B2 AuZn in Pm-3m / GGA-PBE (remark: without LO-TO splitting) / ω_max(Γ) 130 cm-1
CeMg in Pm-3m, [001] axis strained by +2.4%, remaining dimensions unchanged / GGA-PBEsol (remark: without LO-TO splitting) / ω_max(Γ) 220 cm-1
In2NTe in R-3m / PET-OMat-S (machine-learned potential) (remark: without LO-TO splitting) / ω_max(Γ) 156 cm-1
BaSr2O3 in P-3m1, [0001] axis strained by -3%, remaining dimensions unchanged / SevenNet-l3i5 (machine-learned potential) (remark: without LO-TO splitting) / ω_max(Γ) 410 cm-1
CdHgSSe in R3m / GGA-PBE (remark: without LO-TO splitting) / ω_max(Γ) 233 cm-1
ScCu2InO4 in P-3m1 / GGA-PBE (remark: without LO-TO splitting) / ω_max(Γ) 699 cm-1
YGa2 in P6/mmm, -1.5% uniaxial strain along [0001] / MACE-MPA-0 (machine-learned potential) (remark: without LO-TO splitting) / ω_max(Γ) 253 cm-1
Ga4Se3S in P3m1 / PET-OMat-S+D3(BJ) (machine-learned potential) (remark: without LO-TO splitting) / ω_max(Γ) 321 cm-1 [expt.: Ga4Se3S (alloy, P-6m2): highest zone-centre phonon 324.9 cm⁻¹ (300 K, Raman scattering)]
BAlAsBi in P3m1 / PBE+D4 (remark: without LO-TO splitting) / ω_max(Γ) 589 cm-1
GePb5 in P3m1 / PET-OMat-S (machine-learned potential) (remark: without LO-TO splitting) / ω_max(Γ) 155 cm-1
sylvanite (AuAgTe4), +0.75% uniaxial deformation along [010] / r²SCAN (remark: without LO-TO splitting) / ω_max(Γ) 170 cm-1 [expt.: unstrained AuAgTe4 (P2/c): highest zone-centre phonon 158 cm⁻¹ (300 K, polarized Raman)]
LiTaO3 in Cmcm / GGA-PBE (remark: without LO-TO splitting) / ω_max(Γ) 860 cm-1